First-principles data

Calculations on D022 Pd$_3$V (+2% equibiaxial strain in (001)) with r²SCAN (remark: without LO-TO splitting) yield an ω$_{max}$(Γ) of 207 cm⁻¹.
With HSE06+D3, we obtain for 1T-PtS$_2$ (under +1.5% shear between [1$\bar{1}$00] and [0001]) a calculated bandgap of 1.31 eV. In the lab, unstrained PtS2 (P-3m1) shows a band gap of 0.95 eV.
Calculations on Co$_2$YZn (#160) with vdW-DF2 yield a near-Fermi-level density of states (DOS, window half-width ≈ 0.2 eV) of 0.963 states/eV per atom, a mean Fermi velocity ⟨v$_F$⟩ of 2.395 10⁵ m/s, a spin polarisation near the Fermi level of -39.50 % and a maximum local spin moment of 1.203 μB.
Calculations on O$_2$Os (#136) (under +3.6% shear between [110] and [001]) with r²SCAN yield a λ$_{ep}$ of 0.328 and a conduction-electron mean free path at 300 K of 10.03 nm.
Calculations on CeCuGe (#194) with PBEsol+SOC yield a near-Fermi-level density of states (DOS, window half-width ≈ 0.2 eV) of 2.667 states/eV per atom, a maximum local spin moment of 0.646 μB and a highest atom-resolved orbital moment m$_L$ in absolute value of 0.410 μB. Experimentally, CeCuGe (P63/mmc) has an ordered moment of 1.11 μB (for Ce, 1.5 K, neutron powder diffraction).
With PET-OMAD-S (machine-learned potential), we obtain for S$_3$Sr (#41) a lowest zone-center optical phonon frequency (negative if imaginary) of 24.20 cm⁻¹.
Calculations on Ca$_2$InPt (#123) with r²SCAN yield an atomic volume of 24.3 Å³ per atom.
Calculations on IrRhTaZn (#119) (under uniaxial strain of +1.5% in the [001] direction, other dimensions fixed) with r²SCAN (remark: without LO-TO splitting) yield an ω$_{max}$(Γ) of 197 cm⁻¹.
With PET-OMAD-S (machine-learned potential), we obtain for Cu$_6$Ga$_2$N (#225) a heat of formation of 0.10 eV per atom.
With PBEsol, we obtain for BaCaPb$_2$Zn$_2$ (#164) a lowest zone-center optical phonon frequency (negative if imaginary) of 45.92 cm⁻¹.
Calculations on KHTe (P21/m) with r²SCAN yield a calculated minimum vertical band gap of 3.058 eV.
Calculations on BrC$_2$N$_2$Na (#12) with WC yield a heat of formation of 0.16 eV per atom.
Calculations on CuNiSr$_2$ (#160) with HSE06 yield a lowest zone-center optical phonon frequency (negative if imaginary) of 71.86 cm⁻¹.
With r²SCAN, we obtain for BaSrCoNiO6 (F-43m) (remark: doubtful) a C$_{11}$ of 81.31 GPa, a C$_{12}$ of 188.6 GPa and a C$_{44}$ of 106.8 GPa.
With PBEsol+DMFT, we obtain for AlNb$_2$Ti (#131) a largest lasting magnetic moment of any d shell in the paramagnetic regime of 0.269 μB, a largest instantaneous d-shell magnetic moment of 1.751 μB and a quasiparticle mass enhancement 1/Z of 1.183.
Calculations on Cu2SnCl6 (R3) with HSE06+D3(BJ) yield an atomic volume of 22.5 Å³ per atom.
With DSH, we obtain for Cl$_3$K$_2$Tl (#71) (+1.5% (100) biaxial strain, out-of-plane dimension fixed) a calculated bandgap of 6.64 eV.
With PBEsol, we obtain for K2Pb2Se3 (C2/m) an atomic volume of 36.3 Å³ per atom.
With HSE06, we obtain for ordered Cr$_4$Al$_{0.5}$In$_{0.5}$ (#2) (remark: not the ground state; doubtful) a polycrystalline shear wave velocity of 4.211 km/s and a Debye temperature from elastic constants of 603.6 K.
Calculations on Ti5S2Se6Te2 (P3m1) (+2% biaxial strain in the (0001) plane, other dimensions held) with HSE06 yield a calculated bandgap of 0.00 eV.
Calculations on CsLaSSe (#160) with r²SCAN yield a lowest zone-center optical phonon frequency (negative if imaginary) of 53.48 cm⁻¹, an average lattice thermal conductivity at 300 K of 2.142 W/mK, a phonon thermal conductivity perpendicular to the c-axis at 300 K of 2.486 W/mK, a lattice thermal conductivity parallel to c (300 K) of 1.452 W/mK and an isotropic average of the lattice thermal conductivity tensor at 300 K in the absence of isotopic disorder of 2.151 W/mK.
With HSE06, we obtain for BrO$_4$Sb$_3$ (#123) (remark: doubtful) a m$_h$* (harmonic average over directions) of 1.157 m_e.
With Stillinger-Weber (force field), we obtain for Cd2SSe (R3m) (+1.5% biaxial strain in the (0001) plane) an energy relative to the unstrained structure of 4.505 meV per atom and a half-trace of the in-plane stress tensor (compression negative) of 1.798 GPa.
With Stillinger-Weber (force field), we obtain for CdS$_7$Zn$_6$ (#160) (under +5.4% shear between [11$\bar{2}$0] and [0001]) an energy relative to the unstrained structure of 4.779 meV per atom and a shear stress of 1.481 GPa.